First-principles data

PBEsol+DMFT predicts that Cu2V2Se3S3 (Pm, no. 6) has a maximum PM-phase persistent d-shell moment of 0.373 μB, an instantaneous d-shell moment (maximum over sites) of 1.854 μB and a quasiparticle mass renormalisation of 1.261.
PET-OMat-S (machine-learned potential) predicts that Co4ZnAl3 (P4/mmm, no. 123) has a B_0 of 172 GPa.
MACE-MPA-0 (machine-learned potential) predicts that Ti4TaAl5 (P4/mmm) has a formation enthalpy of -0.37 eV/atom.
r2SCAN+D4+SOC gives BiAsTe3 (C2/m, no. 12) a formation enthalpy of -0.05 eV/atom.
MACE-MPA-0 (machine-learned potential) gives AlSnSb (P-3m1, no. 164) a G_VRH of 11.69 GPa, a Young's modulus E in the Hill approximation of 32.22 GPa, an elastic constant C11 of 68.29 GPa, an elastic constant C12 of 38.21 GPa, an elastic constant C13 of 31.12 GPa and an elastic constant C33 of 59.97 GPa.
GGA-PBEsol predicts that Ca4SnGeSe6 (C2/m, no. 12) (remark: without LO-TO splitting) has a highest-frequency Γ mode without LO–TO splitting of 228 cm^-1.
GGA-PBEsol predicts that Hf2Ti2NbN5 (R-3m, no. 166) (under biaxial strain of +1.2% in the (0001) plane) has a calculated band gap E_g of 0.00 eV.
r²SCAN predicts that Au2CdSiS4 (Pmn21, no. 31) has a volume per atom of 22.7 Å³/atom.
SevenNet-0 (machine-learned potential) predicts that Ca4Mn3Zn (Pmm2) (remark: doubtful: it relaxed to a cell whose proportions differ from the given one's by over 8%) has a G_VRH of 9.15 GPa, a Young's modulus E in the Hill approximation of 23.89 GPa, a ν (Hill average) of 0.306, a speed of sound (longitudinal, polycrystalline) of 3.312 km s⁻¹, a S-wave velocity of the polycrystalline material of 1.751 km s⁻¹ and a θ_D from elastic constants of 193.9 K.
r²SCAN predicts that Ga2Al3BAs6 (Cm, no. 8) (ε_biax = +2.4% in the (010) plane, all other strains zero) has a calculated direct gap E_g,dir of 0.705 eV.
PET-OMat-S (machine-learned potential) predicts that MnFeRhGe (F-43m, no. 216) has a wavenumber of the lowest-lying optical phonon at the Brillouin zone centre (negative if imaginary) of 196.6 cm^-1.
PBEsol0 predicts that SiO2 (P21/c, no. 14) (under biaxial strain of -1% in the (001) plane) has a calculated direct gap E_g,dir of 8.265 eV. Experiment gives unstrained SiO2 (P42/mnm) an optical gap of 8.75 eV (single crystal, 290 K, optical absorption threshold).
HSE gives cadmoselite (CdSe) an a-axis length of 4.348 Å, a c lattice constant of 7.088 Å, a mass density of 5.478 g/cm³, a mean distance to the closest neighbouring atom of 2.659 Å, a shortest center-to-vertex distance in the Cd coordination polyhedron of 2.659 Å and a longest Cd–neighbour distance in the first coordination sphere of 2.665 Å. When it is measured, a = 4.3 Å (hexagonal, point group 6mm, single crystal) and the density is 5.67 g/cm³ (hexagonal).
r²SCAN predicts that ZnCdSn2O6 (R3, no. 146) has a calculated direct gap E_g,dir of 1.640 eV.
PET-OMat-S (machine-learned potential) predicts that A-type Y2O3 (P-3m1, no. 164) (-3.6% axial strain along [1-100] at fixed cross-section) has a total energy per atom referenced to zero strain of 14.21 meV per atom and a σ (uniaxial, tension positive) of -9.379 GPa.
GGA-PBEsol predicts that ZrLiGe (I4/mmm) has an average DOS within approximately ±0.2 eV of the Fermi level of 0.391 states/eV per atom.